Calculated properties

We ran r²SCAN on Fr2CsH3 (francium cesium hydride) (P-3m1) and found that its volume is 29.6 Å³/atom. When Pt2TiO6 (platinum titanium oxide) (P21212) is calculated with HSE06, the lattice thermal conductivity along a at 300 K by the Boltzmann equation in HSE06 is 9.57 W/(m K), the lattice thermal conductivity along b at 300 K by the Boltzmann equation in HSE06 is 10.89 W/(m K), the lattice thermal conductivity along c at 300 K by the Boltzmann equation in HSE06 is 9.05 W/(m K), the free path beyond which half of the heat is carried at 300 K by the Boltzmann equation in HSE06 is 58.4 nm, the mean lattice thermal conductivity with one isotope of each element at 300 K by the Boltzmann equation in HSE06 is 9.89 W/(m K) and the share of the heat-carrying phonons' scattering that is by four-phonon collisions at 300 K by the Boltzmann equation in HSE06 is 9.4 %. When ZrN (Fm-3m) is measured, the formation enthalpy is -364.91 kJ/mol (298 K). We ran r²SCAN on ZrN (zirconium nitride) (R-3m) and found that its formation energy is -1.92 eV/atom. When a (01-15) slab of Y-Mg-Zn compound Y2Mg2Zn15 (R-3m) is calculated with r²SCAN, the surface energy is 1.16 J/m2. Experimentally, Cu3Sn (Pmmn) has a volume of 14.05 Å³/atom (diffraction). When ε-Cu3Sn (Pmmn) is calculated with r²SCAN, the volume is 14.0 Å³/atom. When Ga4BiSb3 (gallium bismuth antimonide) (P-43m) is calculated with r²SCAN, the volume is 29.6 Å³/atom. When Li7Mn4As6 (lithium manganese arsenide) (Pmm2) is calculated with r²SCAN, the net magnetic moment is 1.00 μB/atom. We ran r²SCAN on Ba6Hf5TiO18 (barium hafnium titanium oxide) (Cmmm) and found that its shear modulus is 110 GPa and its Young's modulus is 272 GPa.